Simulation summary

In the lab, unstrained SiC (F-43m) shows a volume of 10.35 Å³/atom (diffraction). We ran EDIP (force field) on 3C-SiC (+1% (001) biaxial strain) and found that its volume is 10.5 Å³ per atom. We ran DFT (PBE) on In3YN4 (C2/m) and found that its calculated band gap is 0.63 eV. We ran DFT (PBEsol) on NbTaLi2O6 (R3) (+3.6% [0001]/[1-100] shear strain) and found that its calculated smallest direct gap is 4.046 eV. When Bi2In2Li3 (C2/m) is calculated with PBEsol+SOC, the density of states within about 0.2 eV of the Fermi level is 0.297 states/eV per atom.